Computed values

Task: estimate the r2SCAN+SOC result for the (110) tetragonal AlRh2Ta surface [P4/mmm] (10.2 Å thick film).
Answer: surface energy per unit area 2.54 J/m2

Q: What does HSE06 hybrid DFT give for monoclinic Fe2Ga [P21/m]?
A: The electronic DOS in a window of about ±0.4 eV centered on the Fermi energy is 0.268 states/eV per atom, the spin polarization P close to the Fermi level is -20.15 % and the highest spin moment of any atom is 3.001 μB.

Task: estimate the DFT (PBEsol) result for the neutral point defect N_i in tetragonal AgLa4Mg3 [P4/mmm] (32-atom host supercell).
Answer: electronic DOS in a window of about ±0.4 eV centered on the Fermi energy 0.965 states/eV per atom

Task: estimate the DFT (PBEsol) result for orthorhombic Bi3O7Si [C2221].
Answer: volume 13.1 Å3/atom

Q: What does TM give for the (100) tetragonal Ag2BaZn2 surface [I4/mmm] (9.4 Å thick film) (remark: doubtful: it includes the strain energy of another functional's geometry)?
A: The surface energy per unit area is 0.84 J/m2.

Q: What does DFT (PBEsol) give for rhombohedral ordered Cs0.5K0.5OsF6 [R-3m]?
A: The magnetic moment is 0.38 μ_B/atom.

Q: What does MS-PBEl give for Ga substituting for In (site 1 of 2) in Au13In3 [P-6m2] (1 in 6) (remark: doubtful: it includes the strain energy of another functional's geometry)?
A: The substitution energy is 0.24 eV.

Task: estimate the r2SCAN+SOC result for the (010) monoclinic AsCsZn surface [C2/m] (10.4 Å thick film).
Answer: E_vac − E_CBM 2.04 eV

Q: What does HSE06 hybrid DFT give for the neutral point defect Al_Cr in hexagonal AlCCrTi [P-6m2] (32-atom host supercell)?
A: The electronic DOS in a window of about ±0.4 eV centered on the Fermi energy is 0.236 states/eV per atom, the spin polarization P close to the Fermi level is -4.33 %, the total spin magnetic moment of the cell is 12 μB and the highest spin moment of any atom is 2.050 μB.

Task: estimate the HSE06 hybrid DFT result for the point defect F_O (site 4 of 12) in triclinic BaI4O12Pd [P1] (F doping level: 4.17%) (remark: doubtful: the result may have an error that comes from the set-up or the analysis).
Answer: highest spin moment of any atom 0.156 μB

Task: estimate the r2SCAN+D3(BJ) result for the point defect Sn_Ta in rhombohedral Ba2BiO6Ta (sublattice concentration 1/4).
Answer: highest spin moment of any atom 0.070 μB

Task: estimate the DFT (PBEsol) result for TaNi3 [P63/mmc].
Answer: volume 11.9 Å3/atom
Experimentally, TaNi3 (Pmmn) has a volume of 12.22 Å³/atom (diffraction).

Task: estimate the DFT-LDA result for triclinic Al2As3In [P1].
Answer: calculated max. energy gap near EF 0.859 eV and calculated HOMO-LUMO energy gap ΔEHL 0.859 eV

Task: estimate the DFT-LDA result for the (110) surface of FeCoNi3 [I4mm] (6.9 Å film).
Answer: work function 5.05 eV

Task: estimate the HSE06 hybrid DFT result for the (100) surface of tetragonal Cs2UO4 (cesium uranate) [I4/mmm] (8.7 Å thick film).
Answer: avg. NN distance rNN 2.308 Å, separation of the film's two opposite outermost atomic planes 6.851 Å and minimum nearest-neighbour distance 1.847 Å

Q: What does DFT (PBEsol) give for the point defect Zn_In (6-fold site) in orthorhombic barium indate (sublattice concentration 1/8) (remark: doubtful: the moment doesn't fit the electron count, so bands are partly filled on this k-mesh)?
A: The calculated max. energy gap near EF is 0.867 eV and the calculated HOMO-LUMO energy gap ΔEHL is 0.000 eV.
Experiment gives Ba2In2O5 (Ima2) an optical gap of 2.94 eV (at an unstated temperature, by diffuse reflectance spectroscopy, on a polycrystal).

Q: What does DFT (PBEsol) give for the (10-10) surface of TiNb2Mo4Al [R-3m] (5.2 Å film)?
A: The surface energy per unit area is 2.80 J/m2.

Q: What does DFT (PBEsol) give for the neutral point defect V_Ir (13-fold site) in orthorhombic Ir6MnTi5 [Immm] (24-atom cell, chemical potentials of the pure elements)?
A: The formation energy E_f is 2.52 eV.

Task: estimate the r2SCAN meta-GGA result for a (10-10) film of Cs2CaCdI6 (about 7 Å thick, with Br for the outermost I).
Answer: E_vac − E_CBM 2.37 eV

Task: estimate the DFT (PBEsol) result for rhombohedral CoFe4Ga2 [R-3m].
Answer: electronic DOS in a window of about ±0.4 eV centered on the Fermi energy 0.883 states/eV per atom, spin polarization P close to the Fermi level -5.39 % and highest spin moment of any atom 2.172 μB

Task: estimate the MGGAC result for orthorhombic AgAlPd7 [Imm2].
Answer: electronic DOS in a window of about ±0.4 eV centered on the Fermi energy 0.795 states/eV per atom

Q: What does r2SCAN+D3(BJ) give for a sheet of TaNbCSe2 [P3m1] (1 layer) (remark: doubtful: the differences between the cells may be largely numerical noise or rounding)?
A: The work function is 5.15 eV.

Q: What does HSE06 hybrid DFT give for orthorhombic ordered Zr0.75Ti0.25O2 [Cmmm]?
A: The calculated Eg is 4.23 eV.

Task: estimate the BLYP result for the neutral point defect V_Zn (site 2 of 4) in monoclinic IrMg3Zn8 [Cm] (36-atom cell, chemical potentials of the pure elements) (remark: doubtful: it includes the strain energy of another functional's geometry).
Answer: formation energy E_f 0.65 eV